Calculated properties

Task: estimate the PBEsol result for InGa4AlAs6 (P3m1) (-1% uniaxial strain along [0001]).
Answer: lattice constant a 4.047 Å, lattice constant c 19.84 Å, density 5.136 g/cm³, mean distance to the nearest neighbour 2.458 Å, shortest distance from As to its first shell of neighbours 2.438 Å and longest distance from As to its first shell of neighbours 2.613 Å

Q: What does r2SCAN+rVV10 give for In4S3Te3 (C2/m) (+1% biaxial strain in the (100) plane)?
A: The lattice constant a is 19.79 Å, the lattice constant b is 4.004 Å, the lattice constant c is 7.132 Å, the density is 5.548 g/cm³, the mean distance to the nearest neighbour is 2.674 Å and the shortest distance from Te to its first shell of neighbours is 2.809 Å.

Task: estimate the PBEsol result for TiCoSi (P-62m) (-3% isotropic strain within the (0001) plane).
Answer: lattice constant a 5.785 Å, lattice constant c 3.790 Å, density 6.116 g/cm³, mean distance to the nearest neighbour 2.357 Å, shortest distance from Co to its first shell of neighbours 2.244 Å and longest distance from Co to its first shell of neighbours 2.928 Å

Task: estimate the PBE result for HoCoSi (Pnma).
Answer: lattice constant a 6.861 Å, lattice constant b 4.173 Å and lattice constant c 6.887 Å
Experiment gives it a = 6.8, b = 4.13, c = 7.11 Å (polycrystal, 295 K, powder XRD, on the paper's own axes).

Q: What does PBE give for Pb2SbVO6 (Amm2) (+1.5% isotropic strain within the (100) plane)?
A: The lattice constant a is 7.613 Å, the lattice constant b is 6.330 Å, the lattice constant c is 8.246 Å, the density is 5.709 g/cm³, the mean distance to the nearest neighbour is 1.938 Å and the shortest distance from V to its first shell of neighbours is 1.700 Å.

Q: What does PBEsol give for Sn4S5Se3 (Cm) (-3.6% uniaxial strain along [010])?
A: The lattice constant a is 12.96 Å, the lattice constant b is 7.149 Å, the lattice constant c is 7.475 Å, the density is 5.078 g/cm³, the mean distance to the nearest neighbour is 2.590 Å and the shortest distance from Se to its first shell of neighbours is 2.666 Å.

Q: What does PBE give for YW2Fe10 (Immm)?
A: The lattice constant a is 4.702 Å, the lattice constant b is 8.535 Å and the lattice constant c is 8.622 Å.

Task: estimate the PBE result for Ti3SeS2 (P-6m2).
Answer: lattice constant a 3.317 Å, lattice constant c 9.849 Å, density 5.073 g/cm³, mean distance to the nearest neighbour 2.503 Å, shortest distance from S to its first shell of neighbours 2.484 Å and longest distance from S to its first shell of neighbours 2.496 Å

Task: estimate the PBEsol result for PdAu (R-3m) (-0.5% isotropic strain within the (0001) plane).
Answer: lattice constant a 2.818 Å, lattice constant c 13.83 Å, density 15.88 g/cm³, mean distance to the nearest neighbour 2.818 Å, shortest distance from Au to its first shell of neighbours 2.818 Å and longest distance from Au to its first shell of neighbours 2.822 Å

Q: What does PBE give for CdInAlO4 (Imma)?
A: The lattice constant a is 6.095 Å, the lattice constant b is 6.434 Å, the lattice constant c is 8.977 Å, the density is 6.005 g/cm³, the mean distance to the nearest neighbour is 2.026 Å and the shortest distance from O to its first shell of neighbours is 1.938 Å.

Q: What does PBE give for ordered Al0.75In0.25 (Pm-3m)?
A: The lattice constant a is 4.252 Å, the density is 4.228 g/cm³, the mean distance to the nearest neighbour is 3.007 Å, the shortest distance from In to its first shell of neighbours is 3.007 Å and the longest distance from In to its first shell of neighbours is 3.007 Å.

Task: estimate the r2SCAN result for TaWMo2P4 (Amm2).
Answer: lattice constant a 3.253 Å, lattice constant b 6.438 Å, lattice constant c 11.29 Å, density 9.559 g/cm³, mean distance to the nearest neighbour 2.463 Å and shortest distance from P to its first shell of neighbours 2.458 Å

Q: What does r2SCAN give for Ga2BP3 (Imm2) (under 10 GPa)?
A: The lattice constant a is 3.500 Å, the lattice constant b is 10.62 Å, the lattice constant c is 5.085 Å, the density is 4.274 g/cm³, the mean distance to the nearest neighbour is 2.061 Å and the shortest distance from B to its first shell of neighbours is 1.934 Å.

Task: estimate the PBEsol result for RhAl5 (Amm2).
Answer: lattice constant a 4.432 Å, lattice constant b 2.963 Å, lattice constant c 13.80 Å, density 4.357 g/cm³, mean distance to the nearest neighbour 2.662 Å and shortest distance from Al to its first shell of neighbours 2.610 Å

Q: What does PBEsol give for ordered PdGe0.5Si0.5 (P2_1) (+1.5% isotropic strain within the (100) plane)?
A: The lattice constant a is 4.869 Å, the lattice constant b is 4.776 Å, the lattice constant c is 5.230 Å, the density is 8.607 g/cm³, the mean distance to the nearest neighbour is 2.488 Å and the shortest distance from Pd to its first shell of neighbours is 2.447 Å.

Q: What does r2SCAN give for YScAlInN4 (Cm) (uniaxially strained by +1.2% along [001])?
A: The lattice constant a is 10.58 Å, the lattice constant b is 3.160 Å, the lattice constant c is 5.853 Å, the density is 5.657 g/cm³, the mean distance to the nearest neighbour is 2.129 Å and the shortest distance from Al to its first shell of neighbours is 1.923 Å.

Q: What does PBE give for MnFe3 (C2/m) (uniaxially strained by +3% along [001])?
A: The lattice constant a is 4.348 Å, the lattice constant b is 2.451 Å, the lattice constant c is 8.454 Å, the density is 8.277 g/cm³, the mean distance to the nearest neighbour is 2.451 Å and the shortest distance from Fe to its first shell of neighbours is 2.451 Å.

Task: estimate the rVV10 result for PbPdHfO4 (I4mm).
Answer: lattice constant a 3.722 Å, lattice constant c 14.48 Å, density 9.206 g/cm³ and mean distance to the nearest neighbour 2.050 Å

Task: estimate the PBEsol result for YSc2InN4 (I4/mmm).
Answer: lattice constant a 4.641 Å, lattice constant c 9.212 Å, density 5.852 g/cm³ and mean distance to the nearest neighbour 2.303 Å

Q: What does PBEsol give for PbTi2SiO8 (P3m1) (under 2 GPa)?
A: The lattice constant a is 5.840 Å, the lattice constant c is 9.631 Å, the density is 2.679 g/cm³, the mean distance to the nearest neighbour is 1.729 Å, the shortest distance from Si to its first shell of neighbours is 1.605 Å and the longest distance from Si to its first shell of neighbours is 1.622 Å.

Task: estimate the PBEsol result for NaOH (R3m).
Answer: lattice constant a 3.747 Å, lattice constant c 7.393 Å, density 2.216 g/cm³, mean distance to the nearest neighbour 1.391 Å, shortest distance from Na to its first shell of neighbours 2.227 Å and longest distance from Na to its first shell of neighbours 2.369 Å
Experimentally, NaOH (Cmcm) has a density of 2.03 g/cm³.

Task: estimate the PBEsol result for TiSiC2 (R3m) (+1.2% uniaxial strain along [0001]).
Answer: lattice constant a 3.161 Å, lattice constant c 16.18 Å, density 3.558 g/cm³, mean distance to the nearest neighbour 1.935 Å, shortest distance from Ti to its first shell of neighbours 1.994 Å and longest distance from Ti to its first shell of neighbours 2.088 Å

Task: estimate the PBEsol result for ordered Sr2Hg0.5Cd0.5Ge (R-3m) (under 1 GPa).
Answer: lattice constant a 5.415 Å, lattice constant c 26.54 Å, density 5.979 g/cm³, mean distance to the nearest neighbour 3.305 Å, shortest distance from Hg to its first shell of neighbours 3.298 Å and longest distance from Hg to its first shell of neighbours 3.309 Å

Task: estimate the PBE result for HfMoP2 (Imm2) (uniaxially strained by -1.6% along [001]).
Answer: lattice constant a 3.274 Å, lattice constant b 3.440 Å, lattice constant c 11.39 Å, density 8.709 g/cm³, mean distance to the nearest neighbour 2.503 Å and shortest distance from Hf to its first shell of neighbours 2.583 Å